Within rev-vdW-DF2, AlB₅N₆ (Amm2, no. 38) (P = 4.5 GPa) is found to have a length of lattice vector a of 6.068 Å, a lattice constant b of 2.580 Å, a unit-cell edge length c of 13.71 Å, a volumetric mass density of 2.554 g/cm³, a nearest-neighbor distance averaged over all atoms of 1.470 Å and a distance from nitrogen to the closest atom in its first coordination shell of 1.372 Å.
ordered Sn₀.₅Si₀.₅O₂ (I4₁md, no. 109) was studied in DFT (r2SCAN), where its length of lattice vector a equals 6.371 Å, its unit-cell edge length c equals 5.900 Å, its volumetric mass density equals 5.846 g/cm³, its nearest-neighbor distance averaged over all atoms equals 1.808 Å, its distance from tin to the closest atom in its first coordination shell equals 2.004 Å and its first-shell Sn bond distance (max.) equals 2.049 Å.
AlB₃N₄ (Pm, no. 6) ([100] axis strained uniaxially by +2%) was studied in rev-vdW-DF2, where its length of lattice vector a equals 4.561 Å, its lattice constant b equals 2.626 Å, its unit-cell edge length c equals 5.224 Å, its volumetric mass density equals 3.105 g/cm³, its nearest-neighbor distance averaged over all atoms equals 1.549 Å and its distance from aluminum to the closest atom in its first coordination shell equals 1.825 Å.
W₂As₃ (C2/m, no. 12) ([100] axis strained uniaxially by +0.8%) was studied in DFT (PBE), where its length of lattice vector a equals 13.59 Å, its lattice constant b equals 3.295 Å, its unit-cell edge length c equals 9.725 Å, its volumetric mass density equals 11.05 g/cm³, its nearest-neighbor distance averaged over all atoms equals 2.543 Å and its distance from tungsten to the closest atom in its first coordination shell equals 2.546 Å. As measured, W2As3 (C2/m) has a = 13.322, b = 3.277, c = 9.593 Å (295 K, powder XRD, on the paper's own axes).
Within DFT (PBE), Co₆ZrHfB (P4mm, no. 99) is found to have a length of lattice vector a of 3.849 Å, a unit-cell edge length c of 7.343 Å, a volumetric mass density of 9.682 g/cm³, a nearest-neighbor distance averaged over all atoms of 2.231 Å, a distance from boron to the closest atom in its first coordination shell of 1.925 Å and a first-shell B bond distance (max.) of 1.977 Å.
Rh₃MnB₂C₂ (P6̄m2, no. 187) ([0001] axis strained uniaxially by -2.4%) was studied in DFT-LDA, where its length of lattice vector a equals 3.197 Å, its unit-cell edge length c equals 8.372 Å, its volumetric mass density equals 9.170 g/cm³, its nearest-neighbor distance averaged over all atoms equals 1.961 Å, its distance from carbon to the closest atom in its first coordination shell equals 1.523 Å and its first-shell C bond distance (max.) equals 1.523 Å.
cubic ZrO2 (Fm-3m) was studied in DFT (PBE), where its length of lattice vector a equals 5.122 Å, its volumetric mass density equals 6.092 g/cm³, its nearest-neighbor distance averaged over all atoms equals 2.218 Å and its shortest distance between zirconium and a neighbouring atom equals 2.218 Å. As measured, it has a = 5.07 Å (fluorite) and a density of 5.89 g/cm³ (cubic, single crystal, synthetic gem cubic zirconia).
Within DFT (PBE), ordered Ta₀.₅Nb₀.₅P (Imm2, no. 44) is found to have a length of lattice vector a of 3.338 Å, a lattice constant b of 3.342 Å, a unit-cell edge length c of 34.27 Å, a volumetric mass density of 8.750 g/cm³, a nearest-neighbor distance averaged over all atoms of 2.537 Å and a distance from tantalum to the closest atom in its first coordination shell of 2.534 Å.
Within DFT (PBEsol), VTaO₅ (P2/m, no. 10) (P = 10 GPa) is found to have a length of lattice vector a of 3.679 Å, a lattice constant b of 3.554 Å, a unit-cell edge length c of 12.32 Å, a volumetric mass density of 6.459 g/cm³, a nearest-neighbor distance averaged over all atoms of 1.818 Å and a distance from vanadium to the closest atom in its first coordination shell of 1.727 Å.
Within DFT (PBE), AuMg₃ (P6₃/mmc, no. 194) is found to have a length of lattice vector a of 4.706 Å, a unit-cell edge length c of 8.529 Å, a volumetric mass density of 5.478 g/cm³, a nearest-neighbor distance averaged over all atoms of 2.752 Å, a distance from magnesium to the closest atom in its first coordination shell of 2.717 Å and a first-shell Mg bond distance (max.) of 3.093 Å. Experiment gives it a = 4.64 Å (hP8).
diantimony trisulfide (Sb₂S₃) (C2/m, no. 12) (P = 2 GPa) was studied in PBE+D3(BJ), where its length of lattice vector a equals 13.79 Å, its lattice constant b equals 3.772 Å, its unit-cell edge length c equals 8.543 Å, its volumetric mass density equals 5.093 g/cm³, its nearest-neighbor distance averaged over all atoms equals 2.520 Å and its average distance from the S site to its first coordination shell equals 2.707 Å. When Sb2S3 (black, Pnma) at ambient pressure is measured, the density is 4.6 g/cm³ (298 K).
Within DFT (PBEsol), InNaI₂O₆ (Pc, no. 7) (under biaxial strain of +1.5% in the (001) plane) is found to have a length of lattice vector a of 6.051 Å, a lattice constant b of 11.41 Å, a unit-cell edge length c of 8.747 Å, a volumetric mass density of 3.711 g/cm³, a nearest-neighbor distance averaged over all atoms of 1.926 Å and a distance from indium to the closest atom in its first coordination shell of 1.942 Å.
Within DFT (PBE), Pb3CdSn2Te6 (Amm2) (-1% biaxial strain in the (100) plane) is found to have a length of lattice vector a of 6.462 Å, a lattice constant b of 6.392 Å, a unit-cell edge length c of 19.07 Å, a volumetric mass density of 7.323 g/cm³, a nearest-neighbor distance averaged over all atoms of 3.119 Å and a distance from tellurium to the closest atom in its first coordination shell of 3.018 Å.
CoNd₂O₄ (Fmmm, no. 69) was studied in DFT (PBEsol) (remark: not the ground state), where its length of lattice vector a equals 5.213 Å, its lattice constant b equals 5.272 Å, its unit-cell edge length c equals 12.29 Å, its volumetric mass density equals 8.091 g/cm³ and its nearest-neighbor distance averaged over all atoms equals 2.066 Å.
ordered Cd₀.₅Hg₀.₅S₀.₅Se₀.₅ (P3m1, no. 156) (P = 4 GPa) was studied in DFT (r2SCAN), where its length of lattice vector a equals 4.183 Å, its unit-cell edge length c equals 6.830 Å, its volumetric mass density equals 6.804 g/cm³, its nearest-neighbor distance averaged over all atoms equals 2.532 Å and its average Hg-site bond length (4 nearest neighbors) equals 2.560 Å.
AlAg₂Co (P3m1, no. 156) (AFM, alternating (0001) planes) was studied in DFT (PBE), where its length of lattice vector a equals 2.852 Å, its unit-cell edge length c equals 8.724 Å, its volumetric mass density equals 8.150 g/cm³ and its nearest-neighbor distance averaged over all atoms equals 2.603 Å.